Calculated properties

* BSb, sheet, -1% biaxial strain in its plane: r2SCAN E_vac − E_VBM 4.60 eV
* FeCoPtNi (Pmmm, orthorhombic), +5.4% [001]/[010] shear strain: PBE magnetic moment 1.39 μB per atom; vs experiment: unstrained Fe0.25Co0.25Ni0.25Pt0.25 (alloy, Fm-3m): saturation moment per atom = 1.464 μB (magnetization isotherm at 50 K)
* InGa3As4 (P-43m, cubic): PET-MAD-S 1.6 (machine-learned potential) (remark: without LO-TO splitting) top zone-centre optical mode 246 cm-1
* Hf4CrN5 (I4/m, tetragonal): MACE-MPA-0 (machine-learned potential) volume per atom 11.2 Å3/atom
* SiGe3 (P3m1, trigonal), +3% biaxial strain parallel to (0001): Tersoff (force field) volume per atom 23.0 Å3/atom
* VZn3 (Pm-3m, cubic): PBE unit-cell parameter a 3.824 angstrom, density 7.337 g/cc, nearest-neighbor distance averaged over all atoms 2.704 angstrom; vs experiment: a = 3.848 Å (diffraction)
* PbSiSb2 (R3m, rhombohedral): PBEsol enthalpy of formation 0.33 eV per atom
* Ta4Al3Ru (Im-3m): PBEsol enthalpy of formation 0.03 eV per atom
* HfSSe (P63mc, hexagonal): HSE06 computed band gap 1.41 eV
* 2H-WSe2, [1-100] axis strained by +1.6%, remaining dimensions unchanged: MACE-MPA-0+D3(BJ) (machine-learned potential) E_strain 3.045 meV per atom, uniaxial normal stress (compression negative) 2.876 GPa
* ZnPb3 (Fm-3m, cubic): PBEsol DOS near E_F (about ±0.2 eV) 0.444 states/eV per atom, average Fermi velocity 11.15 10⁵ m/s
* GeBiGaSe4 (I-4m2, tetragonal), keeping the GeBiSbSe4 lattice: PBE nearest-neighbor distance averaged over all atoms 2.756 angstrom, mean bond length between the Ga site and its 6 nearest neighbours 2.789 angstrom
* Re3Co5 (Pmm2): PBEsol magnetic moment 0.60 μB per atom
* TiCrCSi (R3m, rhombohedral): PBEsol enthalpy of formation -0.46 eV per atom
* W3NbS5Se3 (P3m1, trigonal): r2SCAN DOS near E_F (about ±0.4 eV) 0.224 states/eV per atom
* Pb2FeN2 (I4/mmm, tetragonal): r²SCAN+rVV10 magnetic moment 0.72 μB per atom
* Cd2SSe (P3m1, trigonal), P3m1-ordered, unlike-pair fraction 33%: MACE-MPA-0 (machine-learned potential) enthalpy of formation -0.64 eV per atom
* RuNiSi4 (P4/mmm, tetragonal): LDA enthalpy of formation -0.40 eV per atom
* AsFeO3 (R3m): CHGNet 0.3.0 (machine-learned potential) volume per atom 13.7 Å3/atom
* TaNb4N5 (P-6m2, hexagonal), +1.2% biaxial strain parallel to (11-20): PBEsol volume per atom 10.8 Å3/atom
* Ca4HfN4 (P-1), +2% biaxial strain in the (100) plane: r2SCAN unit-cell parameter a 6.070 angstrom, cell length b 6.231 angstrom, c lattice constant 9.453 angstrom, density 4.222 g/cc, nearest-neighbor distance averaged over all atoms 2.234 angstrom, minimum first-shell distance around N 2.060 angstrom
* Cd2Zn2SeSTe2 (P3m1, trigonal): PBEsol m_e* 0.09 m₀
* Zr3CoNi4Si4 (Pm, monoclinic): r2SCAN DOS near E_F (about ±0.4 eV) 0.617 states/eV per atom
* Cr3FeSi4 (R3), +3.6% biaxial strain in the (0001) plane, other dimensions held: PBE magnetic moment 0.42 μB per atom
* LiIn3As2Se2 (P-4m2, tetragonal): PBEsol enthalpy of formation -0.51 eV per atom
* Sc2InAlN4 (P4/mmm), -1% uniaxial strain along [001]: PBEsol unit-cell parameter a 3.152 angstrom, c lattice constant 8.806 angstrom, density 5.462 g/cc, nearest-neighbor distance averaged over all atoms 2.095 angstrom, minimum first-shell distance around In 2.229 angstrom, d_max from In to its first coordination shell 2.391 angstrom
* Cu: PBE incompressibility 138 GPa; vs experiment: bulk modulus = 142 GPa (isothermal)
* PbO, sheet, +1.2% uniaxial strain in its plane, at right angles to a shortest lattice vector: GLLB-SC harmonic mean of the directional hole effective masses 2.550 m₀
* SbP4TaO10 (Pc, monoclinic): MACE-MPA-0 (machine-learned potential) min. optical phonon freq. at Γ (imag. as negative) 41.06 cm-1
* SnSiO4 (F-43m): PBE volume per atom 22.8 Å3/atom
* Y2Si2O7 (P21/m, monoclinic), -1% strain applied along the [100] axis: PBEsol d_max from O to its first coordination shell 1.689 angstrom, mean transverse strain ε_trans 0.312 %
* Ga2CS (P3m1, trigonal), +2.4% biaxial strain parallel to (10-10): PET-MAD-S 1.6 (machine-learned potential) E_strain 10.94 meV per atom, average of the two in-plane principal stresses (tension taken as positive) 4.237 GPa